Calculated properties

Task: estimate the DD-PBE0 result for lanthanum tungsten nitride in Cmcm, No. 63.
Answer: calculated band-gap energy 2.1 eV
In experiments on LaWN3 (R3c), the band gap is 1.2 eV (powder).

Q: What does v2-sregTM give for Li2BaTiO4 in I-42m, No. 121 (under uniaxial strain of +1.5% in the [001] direction)?
A: The calculated band-gap energy is 4.5 eV.

Task: estimate the HISS result for Nb5Fe in P4/mmm (+1.6% biaxial strain in the (001) plane).
Answer: calculated band-gap energy 0.0 eV

Task: estimate the PBEsol result for KInO2 in R3m, No. 160.
Answer: calculated band-gap energy 2.2 eV

Q: What does HSE12 give for GaAl3N4 in C2/m, No. 12 (biaxial ε_∥ = -2%, (001) plane)?
A: The calculated band-gap energy is 5.0 eV.
In experiments on Al0.75Ga0.25N (alloy, wurtzite, P63mc), the band gap is 5.25 eV (film, 300 K, deep-UV photoluminescence).

Task: estimate the optB86b-vdW result for T-yttrium niobate (under uniaxial strain of -1.5% in the [001] direction).
Answer: calculated band-gap energy 3.9 eV
As measured, unstrained YNbO4 (C2/c) has an optical gap of 4.4 eV (luminescence excitation spectrum).

Task: estimate the HSE06 result for Sn3TeSe5 in R3, No. 146 (biaxial ε_∥ = +0.75%, (0001) plane).
Answer: calculated band-gap energy 0.9 eV

Task: estimate the HISS+SOC result for Ba3Lu4O9 in R3, No. 146 ([1-100], [0001] shear strain component = +0.75%).
Answer: calculated band-gap energy 5.7 eV
Experimentally, unstrained Ba3Lu4O9 (R3) has a band gap of 5.64 eV (powder, diffuse reflectance).

Q: What does DD-r²SCANH give for CsRbH4N2 in Pm (+3% biaxial strain in the (001) plane, other dimensions held)?
A: The calculated band-gap energy is 5.2 eV.

Task: estimate the HSE06 result for PtZn2Al in P63/mmc, No. 194.
Answer: calculated band-gap energy 0.0 eV

Task: estimate the DSH result for RbLi2SbBr6 in R-3, No. 148 (biaxial ε_∥ = -1.6%, (0001) plane).
Answer: calculated band-gap energy 5.0 eV

Q: What does GW (G0W0 from r²SCAN) give for BaCaAg2P2 in P-3m1, No. 164?
A: The calculated band-gap energy is 0.3 eV.